Simulation summary

When orthorhombic gadolinium orthoferrite [Pnma] is calculated with rVV10, the V/N is 11.8 A^3/atom. In the lab, GdFeO3 (Pnma) shows a volume of 11.50 Å³/atom (diffraction). When rock-salt NaCl [Fm-3m] is calculated with optB86b-vdW, the c33 is 59.1 GPa, the c44 is 12.7 GPa and the c66 is 12.7 GPa. In the lab, it shows a C44 of 12.6 GPa (rocksalt, single crystal, adiabatic) and a C66 of 12.8 GPa (single crystal).